Li2CuO2 (space group Immm), (011) surface by r²SCAN => ionization energy 3.3 eV
Na4HgO3 (space group C2/c, #15), (11-1) face by r²SCAN => surface energy 0.4 J/m2
CrV2O5 (space group Cc) by r2SCAN+U => shear modulus 98 GPa, Young's modulus 256 GPa
Zr3Cd3N (space group Fd-3m), (110) surface by r2SCAN+rVV10 => work function 4.0 eV
La36W5AsO72 (space group P-1, #2) by r²SCAN => formation energy -3.4 eV/atom
wurtz-stannite Ag2CdGeS4, (010) face by r2SCAN+rVV10 => semilocal ionisation energy 5.69 eV, semilocal electron affinity 4.63 eV
Nb2GaC MAX phase (space group P63/mmc, #194), dilute-limit Sc incorporation by r²SCAN => heat of solution of Sc -1.32 eV, heat of solution of Sc at saturation 0.00 eV, change of volume by one atom of Sc 4.4 Å³
chalcopyrite MgGeAs2 by GGA-PBEsol => density 4.16 g/cm³, energy above competing phases 35 meV/atom
RbPtSn2 (space group Cmcm, #63), (010) face by r2SCAN+rVV10 => work function 2.0 eV
Sc7TaB24O48 (space group P1, #1) by r²SCAN => volume 11 Å³/atom
ScTi2N2 (space group C2/m, #12), (20-1) face by r²SCAN => surface energy 2.1 J/m2
Sr2Zr7O16 (space group R-3, #148) by r²SCAN => electronic permittivity by r2SCAN 4.47
HfPtZn2 (space group Fm-3m) by r²SCAN => shear modulus 42 GPa, Young's modulus 117 GPa
Y3Pt2Zn3 (space group Cmcm, #63), (010) face by r²SCAN => work function 3.0 eV
CaLaNi2 (space group Amm2, #38), (001) face by r²SCAN => adsorption energy of O by r2SCAN -1.97 eV, adsorption energy of N by r2SCAN -1.39 eV, adsorption energy of N less that of O by r2SCAN 0.585 eV
Ti5Si3 (space group P63/mcm) by GGA-PBEsol => volume 15 Å³/atom; vs lab value: volume = 15.57 Å³/atom (diffraction)